Calculated properties

[DFT (LDA)] ScTiH3 [#129]: atomic volume = 8.9 A^3/atom
[DFT (r2SCAN)] Lu2WO6 [#13]: atomic volume = 11.9 A^3/atom; vs measured: volume 11.96 Å³/atom (300 K, diffraction)
[DFT (r2SCAN)] LiCa3O [Pm-3m]: atomic volume = 24.2 A^3/atom
[r2SCAN+U] CoTa2O6 (cobalt(II) tantalate) [#136]: atomic volume = 11.5 A^3/atom; vs measured: volume 11.43 Å³/atom (diffraction)
[r2SCANh] Rb2BaHf4Ge3O16 [#8]: atomic volume = 20.6 A^3/atom
[r2SCAN+U] SrThV2O8 [#82]: atomic volume = 13.2 A^3/atom
[r2SCAN+rVV10] SnSb5Te4 [#139]: atomic volume = 30.5 A^3/atom
[r2SCAN+U] AgCu3O4 [P42/m]: atomic volume = 10.9 A^3/atom